1. Sn6Si3Ge (space group R3m), +1% uniaxial strain along [11-20]: DFT-LDA volume per atom 28 Å3/atom
2. orthorhombic NbRuAl (space group Cmcm): AM05 volume per atom 16 Å3/atom
3. WAs2 (space group C2/m), +1% uniaxial strain along [010]: r2SCAN meta-GGA volume per atom 17 Å3/atom
4. Pd (space group Fm-3m), +1.6% biaxial strain in the (110) plane: r2SCAN meta-GGA volume per atom 15 Å3/atom [experimental value: unstrained Pd (Fm-3m): volume = 14.71 Å³/atom (diffraction)]
5. tetragonal TaCu (space group P4/mmm): r2SCAN meta-GGA volume per atom 15 Å3/atom
6. trigonal Ba$_2$PbS$_3$ (space group P-3m1): r2SCAN+D3(BJ) volume per atom 30 Å3/atom
7. Sc2ZrZn3 (space group P4/mmm): r2SCAN+SOC volume per atom 18 Å3/atom
8. orthorhombic TiMo$_2$Ga$_9$ (space group Fmmm): PET-OMat-S (machine-learned potential) volume per atom 16 Å3/atom
9. galena (PbS) (space group Fm-3m), +3% [110] uniaxial strain: DFT-LDA volume per atom 25 Å3/atom [experimental value: unstrained PbS (Fm-3m): volume = 26.15 Å³/atom (diffraction)]
10. lonsdaleite Si, (11-20) biaxial strain, ε = -2%: PET-OMAD-S (machine-learned potential) volume per atom 20 Å3/atom [experimental value: unstrained Si (Fd-3m): volume = 20.02 Å³/atom (diffraction)]
11. tetragonal FeMn$_4$ (space group I4/m): SevenNet-0 (machine-learned potential) (remark: not the ground state) volume per atom 11 Å3/atom
12. Heusler MnFe$_2$Ga: MS-B86bl (remark: not the ground state; doubtful) volume per atom 12 Å3/atom